{"compound": "AgCu₅Sn₂", "space_group": "Pm", "system": "+1% (001) biaxial strain, out-of-plane dimension fixed", "method": "SevenNet-0 (machine-learned potential)", "strain energy [meV/atom]": 2.151, "mean in-plane stress (negative in compression) [GPa]": 2.189}
{"compound": "Li₂TaNbP₂F₂", "space_group": "P6̄m2", "method": "SevenNet-0 (machine-learned potential)", "E_form [eV/atom]": -1.3}
{"compound": "WVC₂", "space_group": "P3m1", "method": "PBEsol", "mass density [g/cm3]": 9.072, "mean NN distance [Å]": 1.955, "lattice parameter a [Å]": 3.210, "c lattice constant [Å]": 15.93, "⟨dNN⟩ (V site, 4-fold coordination) [Å]": 1.935}
{"compound": "Mg₂HfSiO₆", "space_group": "R3", "method": "PBE", "remark": "without LO-TO splitting", "highest-frequency Γ mode without LO–TO splitting [cm⁻¹]": 689}
{"compound": "Cu₂MnSn", "space_group": "Cmcm", "system": "-2.25% (100) biaxial strain, out-of-plane dimension fixed", "method": "SCAN", "magnetization M [μB/atom]": 1.0, "lab value": "unstrained Cu2MnSn (Fm-3m): saturation moment per atom = 1.02 μB (printed as average moment per Mn atom)"}
{"compound": "Co₂PdSi₆", "space_group": "P3̄m1", "method": "MACE-MPA-0 (machine-learned potential)", "remark": "without LO-TO splitting", "highest-frequency Γ mode without LO–TO splitting [cm⁻¹]": 369}
{"compound": "Mg₂Co", "space_group": "P6₂22", "method": "EAM (force field)", "remark": "doubtful: it relaxed to a cell whose proportions differ from the given one's by over 8%", "minimum optical phonon frequency ω_min at the Γ point (imaginary modes negative) [cm⁻¹]": 34.31}
{"compound": "In2NI", "space_group": "P-6m2", "method": "SCAN", "remark": "doubtful: the gap is so narrow that the bands may be crossed or inverted", "calculated band gap [eV]": 0.1}
{"compound": "HfTiSn₂S₈", "space_group": "C2/m", "system": "[100], [010] shear strain component = +1.5%", "method": "PBE", "strain energy [meV/atom]": 0.438, "shear stress σs [GPa]": 0.403}
{"compound": "NbMo₃S₈", "space_group": "Pmm2", "system": "+1.5% strain applied along the [001] axis", "method": "r2SCAN+D3(BJ)", "first-shell Nb bond distance (max.) [Å]": 2.462, "average transverse strain [%]": -0.275}
{"compound": "ordered NiGe₀.₅Si₀.₅", "space_group": "Pmm2", "system": "+0.8% strain applied along the [100] axis", "method": "LDA", "DOS within ~0.2 eV of EF [states/eV per atom]": 0.290, "mean carrier speed at the Fermi energy [10⁵ m/s]": 6.003, "strain energy [meV/atom]": 0.122, "axial stress under uniaxial loading (tensile positive) [GPa]": 0.431}
{"compound": "HfZr₂TiO₈", "space_group": "Pm", "system": "(001)-plane biaxial strain: -3%", "method": "PBEsol", "calculated band gap [eV]": 3.7}
{"compound": "W3MoSe8", "space_group": "Pmm2", "system": "+3% uniaxial strain along [010]", "method": "PBE+D3(BJ)", "remark": "doubtful", "electron effective mass [m0]": 0.75}
{"compound": "TlGaSSe", "space_group": "P6̄m2", "method": "r2SCAN+D3(BJ)", "remark": "doubtful: the gap is so narrow that the bands may be inverted", "electron effective mass [m0]": 0.08}
{"compound": "Sn₂BiTaO₆", "space_group": "Pmm2", "method": "rev-vdW-DF2", "E_form [eV/atom]": -1.8}
{"compound": "ordered In₀.₅Ga₀.₅S", "space_group": "I4/mcm", "system": "initialized in the P4/ncc phase", "method": "rev-vdW-DF2", "ΔE relative to P6̄m2 [meV/atom]": -32.30}
{"compound": "Fe₄P", "space_group": "Pm3̄m", "method": "LDA", "c12 [GPa]": 57.22, "c44 [GPa]": -4.57, "maximum local spin moment [μB]": 3.142}
{"compound": "HoGd₄Tl₃", "space_group": "I4/mcm", "method": "PBE+U", "remark": "4f levels left out", "calculated Eg sampled on the k-grid (possibly larger than the full-zone gap, set to 0 when less than 0.1 eV) [eV]": 0.00}
{"compound": "AuPO₂", "space_group": "R3̄m", "method": "PET-OMat-S (machine-learned potential)", "minimum optical phonon frequency ω_min at the Γ point (imaginary modes negative) [cm⁻¹]": -330.1}
{"compound": "beta-Mn2V2O7", "space_group": "C2/m", "system": "-1.5% uniaxial strain along [100]", "method": "r2SCAN", "orientationally averaged effective hole mass (harmonic average) [m0]": 0.604, "maximum local spin moment [μB]": 4.347, "strain energy [meV/atom]": 0.938, "axial stress under uniaxial loading (tensile positive) [GPa]": -1.625, "lab value": "unstrained Mn2V2O7 (alpha, triclinic, P-1): ordered moment = 5.19 μB (single crystal, for Mn, 4 K, single-crystal neutron diffraction refinement)"}
{"compound": "δ1-molybdenum mononitride", "method": "PBE+D3(BJ)", "volume [Å³/atom]": 10, "lab value": "MoN (P63mc): volume = 10.01 Å³/atom (diffraction)"}
{"compound": "HfTi₂MoSi₈", "space_group": "Pm", "method": "PET-OMAD-S (machine-learned potential)", "E_form [eV/atom]": -0.6}
{"compound": "TaMoAs₂Cl₂", "space_group": "Cm", "system": "+2.4% strain applied along the [001] axis", "method": "PBE+D3(BJ)", "DOS within ~0.2 eV of EF [states/eV per atom]": 0.493, "strain energy [meV/atom]": 7.559, "axial stress under uniaxial loading (tensile positive) [GPa]": 2.712}
{"compound": "SnO (tin monoxide)", "system": "two-dimensional (2D) nanosheet", "method": "PBE", "remark": "doubtful: the differences between the cells may be largely numerical noise or rounding; without LO-TO splitting", "highest-frequency Γ mode without LO–TO splitting [cm⁻¹]": 554}
{"compound": "Ge₃Sc₂Se₃Te₃", "space_group": "C2/m", "method": "PBEsol", "⟨dNN⟩ (Sc site, 6-fold coordination) [Å]": 2.811}
{"compound": "ordered Mg₀.₅Zn₀.₅Se", "space_group": "P4/mmm", "method": "SevenNet-0 (machine-learned potential)", "volume [Å³/atom]": 20}
{"compound": "ThPb", "space_group": "R-3m", "method": "r2SCAN+SOC", "remark": "doubtful", "DOS within ~0.2 eV of EF [states/eV per atom]": 0.698}
{"compound": "MgCdZnO3", "space_group": "Imm2", "method": "PBE", "electron effective mass [m0]": 0.18}
{"compound": "Cr4S3Se3", "space_group": "R3", "method": "HSE06", "calculated band gap [eV]": 0.8}
{"compound": "Ti₃VS₈", "space_group": "P2/m", "system": "lattice parameters set to Hf₃VS₈ values", "method": "PBE+D3(BJ)", "mean NN distance [Å]": 2.443, "⟨dNN⟩ (Ti site, 6-fold coordination) [Å]": 2.456}
{"compound": "TiNbN₂", "space_group": "P4/mmm", "system": "lattice parameters set to HfTiN₂ values", "method": "PBE", "DOS within ~0.4 eV of EF [states/eV per atom]": 0.506}
{"compound": "In2Ga2AlSb5", "space_group": "R3m", "method": "r2SCAN", "remark": "without LO-TO splitting", "highest-frequency Γ mode without LO–TO splitting [cm⁻¹]": 317}